Calculated properties

YbNiIn2 (Cmcm), ε_[010] = -1%, uniaxial by r²SCAN → lattice constant a 4.294 Å, length of lattice vector b 10.18 Å, unit cell dimension c 7.548 Å, ρ_calc 9.286 g cm⁻³, mean distance to the closest neighbouring atom 2.707 Å, min. In–1NN distance 2.655 Å; vs experimental value: YbNiIn2 (Cmcm): a = 4.307, b = 10.33, c = 7.581 Å (diffraction, on the paper's own axes)